Simulation summary

Formula; Symmetry; System; measured; Method; Remark; Result
Cd2HgZn2Te5; Cm; -; -; Stillinger-Weber (force field); -; incompressibility 48 GPa
In5GaAs6 (indium gallium arsenide); Pm; -; -; DFT (LDA); -; average volume per atom 26.6 Å³ per atom
Pb3Si2C; I-4m2; (100) surface, 4.1 Å film; -; DFT (LDA); -; work function 4.68 eV
HfTi2VO8 (hafnium titanium vanadium oxide); P2/m; neutral lithium interstitial defect (Li_i), 24-atom supercell, referenced to the pure elements; -; DFT-PBEsol; -; E_form -2.06 eV
anatase TiO2; I41/amd; neutral O interstitial, 30-atom cell; undoped TiO2 (anatase, I41/amd): band gap 3.2 eV; GFN1-xTB (tight binding); -; "computed largest energy gap near the Fermi level 1.849 eV; computed HOMO-LUMO gap 1.849 eV"
awaruite (FeNi3); -; -; -; EAM (force field); -; incompressibility 159 GPa
fcc calcium; -; -; volume 43.34 Å³/atom (diffraction); PBE+D3(BJ); -; average volume per atom 41.4 Å³ per atom
Mo2S2SeTe; P3m1; neutral vacant selenium site (Va_Se), supercell of 24 atoms; -; PBE+D3(BJ); doubtful; "total spin magnetic moment of the cell 0.124 Bohr magnetons; maximum local spin moment 0.039 Bohr magnetons"